First-principles data

* alpha-cristobalite SiO2 (space group P43212): PBEsol formation energy -2.8 eV per atom; vs measured: formation enthalpy = -908.3 kJ/mol, or -3.138 eV/atom (298 K)
* monoclinic Sb4O4SeTe (space group C2/m): LAK (remark: doubtful: it includes the strain energy of another functional's geometry) formation energy -0.8 eV per atom